First-principles data

## ordered Ge0.25Si0.75O2 (C2, no. 5), (001) in-plane biaxial strain of +1%
r2SCAN results
d_max from Ge to its first coordination shell: 1.739 Å

## Nb2C (Pnma, no. 62), +0.8% strain applied along the [010] axis
vdW-DF-cx results
volume per atom: 13.9 Å^3/atom

## GaBNSb (Pmm2, no. 25), pressurized to 6 GPa
rev-vdW-DF2 results
d_max from Sb to its first coordination shell: 2.670 Å
volumetric change: -12.03 %

## ilmenite NiTiO3 (R-3), +2.4% uniaxial strain along [1-100]
PET-OMat-S (machine-learned potential) results
volume per atom: 10.5 Å^3/atom
experimental value: unstrained NiTiO3 (R-3): volume 10.11 Å³/atom (diffraction)

## wurtzite AlP (P63mc)
PBEsol results
volume per atom: 20.5 Å^3/atom

## Ti3VSi8 (Amm2, no. 38), -2.4% biaxial strain in (001), no Poisson relaxation
PET-OMat-S (machine-learned potential) results
total energy per atom referenced to zero strain: 20.59 meV atom⁻¹
average of the two in-plane principal stresses (tension taken as positive): -10.43 GPa

## Zn3SSe2 (Imm2)
SevenNet-l3i5 (machine-learned potential) results
volume per atom: 22.5 Å^3/atom

## WMoSeTe3 (P3m1), +1% biaxial strain in the (0001) plane, other dimensions held
rev-vdW-DF2 results
mean nearest-neighbour distance: 2.682 Å
min. Se–1NN distance: 2.578 Å
d_max from Se to its first coordination shell: 2.578 Å

## cubic ScN, (001) in-plane biaxial strain of +3%
TPSS results
total energy per atom referenced to zero strain: 25.37 meV atom⁻¹
average of the two in-plane principal stresses (tension taken as positive): 11.60 GPa

## PbMgSeTe (R3m, no. 160)
PET-OMat-S (machine-learned potential) results
remark: doubtful: it includes the strain energy of another functional's geometry
formation enthalpy: -0.67 eV per atom

## lonsdaleite (C), (0001) in-plane biaxial strain of +1.6%
r2SCAN results
total energy per atom referenced to zero strain: 11.33 meV atom⁻¹
average of the two in-plane principal stresses (tension taken as positive): 19.92 GPa

## PtS2, isolated sheet, in-plane strain: +1%, biaxial
PBE results
remark: doubtful
hole conductivity effective mass (directional harmonic mean): 0.794 m0

## Sr2TiRuO6 (P4/mmm), on the lattice of Sr2HfRuO6
PBEsol results
DOS near EF (about ±0.2 eV): 0.440 states/eV per atom
spin polarization near EF: 2.81 %
max. atomic spin moment ms: 0.644 μ_B

## WSTe (Cm, no. 8)
PBE+D3(BJ) results
unit-cell parameter a: 13.57 Å
b-axis lattice constant: 3.335 Å
cell length c: 10.28 Å
crystallographic density Dx: 8.861 g cm⁻³
mean nearest-neighbour distance: 2.502 Å
lattice parameter β (conventional cell): 123.9 °

## RuCo (Pm, no. 6)
PBEsol results
volume per atom: 11.9 Å^3/atom

## ordered Sc0.125In0.5Al0.375N (Pm, no. 6)
PET-OMAD-S+D3(BJ) (machine-learned potential) results
lowest ω_opt(Γ) (< 0 if imaginary): 65.44 cm-1

## WReTe4 (P-6m2, no. 187)
LDA results
DOS near EF (about ±0.2 eV): 0.573 states/eV per atom

## matlockite (PbFCl) (P4/nmm)
PBEsol results
unit-cell parameter a: 4.068 Å
cell length c: 7.193 Å
crystallographic density Dx: 7.299 g cm⁻³
mean nearest-neighbour distance: 2.702 Å
min. Pb–1NN distance: 2.523 Å
d_max from Pb to its first coordination shell: 2.523 Å
experimental value: a = 4.106, c = 7.23 Å (matlockite), density 7.111 g/cm³ (matlockite, calculated from cell, X-ray)

## BiSb3Si4O14 (R-3m, no. 166)
PW91 results
remark: doubtful: it includes the strain energy of another functional's geometry
formation enthalpy: -1.77 eV per atom

## InGa4P5 (I-4)
PBE results
remark: doubtful: it includes the strain energy of another functional's geometry
formation enthalpy: -0.36 eV per atom

## KI (Pm-3m, no. 221)
GW (G0W0 from PBEsol) results
calculated lowest direct band-gap energy E_dir: 5.732 eV
experimental value: KI (rocksalt, Fm-3m): band gap 6.3 eV (80 K, direct, Γ15(3/2)-Γ1 interband threshold, optical absorption)

## Fe3Ni3C2 (C2, no. 5), -1.5% strain applied along the [001] axis
PBEsol results
unit-cell parameter a: 7.844 Å
b-axis lattice constant: 4.597 Å
cell length c: 4.241 Å
crystallographic density Dx: 7.985 g cm⁻³
mean nearest-neighbour distance: 1.876 Å
min. Fe–1NN distance: 1.875 Å

## Ta2CN (Cm)
PBE results
remark: doubtful: it includes the strain energy of another functional's geometry
E_rel (reference: Imm2 ordering, 62% unlike pairs): -1.431 meV atom⁻¹

## quartz (SiO2) (P3_221, no. 154), (0001) in-plane biaxial strain of +1.6%
PET-OMat-S (machine-learned potential) results
total energy per atom referenced to zero strain: 1.895 meV atom⁻¹
average of the two in-plane principal stresses (tension taken as positive): 1.445 GPa

## La2Mn2I (P-6m2, no. 187), +4.5% [1-100]/[0001] shear strain
LDA results
calculated energy gap: 0.00 eV

## Ge2SiN4 (P2_1/m, no. 11)
PBEsol results
calculated lowest direct band-gap energy E_dir: 3.159 eV

## LiTi2O4 spinel, +1.5% biaxial strain in (001), no Poisson relaxation
MACE-MPA-0 (machine-learned potential) results
total energy per atom referenced to zero strain: 4.320 meV atom⁻¹
average of the two in-plane principal stresses (tension taken as positive): 4.144 GPa

## fluorite-type AuGa2
SevenNet-0 (machine-learned potential) results
incompressibility: 63 GPa

## TiVO4 (Pc, no. 7)
LDA results
DOS near EF (about ±0.4 eV): 0.421 states/eV per atom
spin polarization near EF: 65.93 %
max. atomic spin moment ms: 0.674 μ_B

## Be2YN2Cl (P-6m2, no. 187), +1.6% biaxial strain in (0001), no Poisson relaxation
PBE results
total energy per atom referenced to zero strain: 5.643 meV atom⁻¹
average of the two in-plane principal stresses (tension taken as positive): 5.007 GPa

## ordered Hf0.5Zr0.25Ti0.25O2 (Pm, no. 6), -1.6% strain applied along the [010] axis
PBEsol results
volume per atom: 10.9 Å^3/atom

## CdVCrO4 (Cmcm, no. 63)
PBE+U results
net magnetic moment μ: 0.71 μB/atom